r2SCAN predicts that RbY(TeO3)2 in Pnma has a calculated minimum direct energy gap of 3.50 eV.
HISS gives holmium orthocobaltite in Pnma (structure optimized with r2SCAN+U) (remark: 4f levels left out) a calculated minimum direct energy gap of 4.18 eV.
HSE06 predicts that dipotassium telluride in Fm-3m has a calculated E_g of 2.92 eV.
PBE0 predicts that CsLu7S11 in Cmce has a mean atomic volume of 25.6 A^3/atom. In the lab, CsLu7S11 (Cmce) shows a volume of 25.13 Å³/atom (293 K, diffraction).
rev-vdW-DF2 gives skutterudite rhodium triarsenide a mean atomic volume of 19.4 A^3/atom. Experimentally, RhAs3 (Im-3) has a volume of 18.86 Å³/atom (diffraction).
revPBE+D3 predicts that antifluorite dilithium telluride in Fm-3m has an E_form of -1.06 eV atom⁻¹. As measured, it has a formation enthalpy of -85 kcal/mol (298 K).
revPBE+D3 predicts that Cu3SbSe4 in I-42m has a C33 of 83.7 GPa, a C44 of 28.1 GPa and a C66 of 25.3 GPa.
HSE06 predicts that potassium metasilicate in P21/c (remark: it relaxed far from the starting structure) has a calculated minimum direct energy gap of 5.40 eV.
BLYP predicts that Tl2Hg3Te4 in C2/c (remark: it relaxed far from the starting structure) has an E_form of -0.17 eV atom⁻¹.
HSE06+D3 predicts that alpha-molybdic anhydride in Pnma (remark: D3 may have made this false; the highest of several in any direction) has a long-wavelength LO phonon frequency ω_LO of 1110 cm-1.
PBE predicts that Mg3Cd in P63/mmc has an E_form of -0.07 eV atom⁻¹. As measured, it has a formation enthalpy of -22.6 kJ/mol for Mg3Cd (298 K).
r2SCAN predicts that CuV2S4 in Fd-3m has a unit cell dimension a of 9.860 Å. Experimentally, CuV2S4 (Fd-3m) has a = 9.824 Å (spinel).